At the LDA (VWN) level, 3C-SiC (F-43m) shows a calculated E_gap of 1.33 eV. As measured, SiC (F-43m) has a band gap of 2.3 eV. According to PBE, InAg₃O₂ (R-3m) has a calculated E_gap of 0.00 eV.